Simulation summary

rhombohedral ordered YAl0.5Ga0.5O3 [R-3] was studied in revPBE, where its atomic volume equals 11.2 Å^3/atom.
monoclinic P2Se3 [P21/c] was studied in PBE+D3(BJ), where its cell length a equals 4.165 Å, its b-axis length equals 9.644 Å, its c-axis lattice parameter equals 12.22 Å, its volumetric mass density equals 4.288 g/cm3, its mean NN distance equals 2.309 Å and its angle between the a and c axes of the conventional cell equals 109.4 degrees.
Within DFT (PBEsol), a neutral F interstitial (F_i) in monoclinic ScLuSi2O7 [C2] (supercell size: 33 atoms, reference: pure elements) (remark: doubtful: it includes the strain energy of another functional's geometry) is found to have a defect formation enthalpy ΔHf of -0.74 eV.
A (100)-oriented slab of Al2O3 (~12 Å thick, outermost Al replaced by In) was studied in DFT (PBEsol), where its ionization potential (IP) equals 6.61 eV.
Within GFN1-xTB (tight binding), an atomically thin sheet of ZrSeS (remark: doubtful: the cell and its end members may not have kept one structure) is found to have an alloy formation energy referenced to the corresponding ZrS2 and ZrSe2 sheets of -20.84 meV per atom.
Within optB88-vdW, Pt5S2Se8 [P-3m1] is found to have a density of states N(E) averaged over approximately EF ± 0.4 eV of 0.247 states/eV per atom.
Ir2PtAl4 [C2/m] was studied in MACE-MPA-0 (machine-learned potential), where its atomic volume equals 17.6 Å^3/atom.
Within PET-OMat-S (machine-learned potential), AgRh3 [Pm-3m] is found to have a G_Hill of 76.89 GPa, an isotropic Young's modulus in the Voigt–Reuss–Hill (VRH) scheme of 203.5 GPa, a highest Gamma-point phonon wavenumber of the calculated cell of 214.9 cm⁻¹, an alloy formation energy referenced to the Fm-3m phases of rhodium and silver of 277.0 meV per atom, a ν_VRH of 0.324 and a longitudinal acoustic velocity (polycrystalline average) of 5.035 km s⁻¹.
An As-on-Ge substitution (As_Ge) in tetragonal Zr2Ge2PCl [P4mm] (1 out of 8) was studied in DFT (PBE), where its substitution energy equals 0.00 eV.
Within DFT (PBEsol), In3Ga3As2PSb3 [Pm] is found to have a computed electronic band gap of 0.00 eV.
Within HSE06@PBE, the (111) vacancy-ordered double perovskite SnCs2Cl6 surface [Fm-3m] (thickness t = 6.0 Å) is found to have a computed smallest valence-to-conduction band gap at the same k-point of 4.361 eV. When bulk SnCs2Cl6 (cubic vacancy-ordered perovskite, Fm-3m) is measured, the optical gap is 4.4 eV (powder, optical absorption).
Within DFT (r2SCAN), the (11-20) trigonal Al2GaPAs2 surface [P3m1] (thickness t = 7.9 Å) (remark: doubtful: it includes the strain energy of another functional's geometry) is found to have an E_surf of 0.84 J m-2.
Ti4TaNb2Al9 [Pmmm] was studied in DFT (PBE), where its atomic volume equals 16.4 Å^3/atom.
Within DFT (r2SCAN), a neutral vacancy on the N sublattice (V_N) (site 8 of 8) in monoclinic ordered Ge0.5Si2.5N4 [Pm] (28-site supercell) (remark: doubtful) is found to have a maximum local spin moment of 0.123 Bohr magnetons.
An atomically thin sheet of orthorhombic AlAuSe2 [Pmn21] (4-layer) was studied in PET-MAD-S 1.6+D3(BJ) (machine-learned potential), where its cleaving energy equals 0.40 J m-2.
Within SevenNet-0 (machine-learned potential), the (110) cubic CoFeBeSi surface [F-43m] (thickness t = 5.6 Å) is found to have an E_surf of 2.08 J m-2.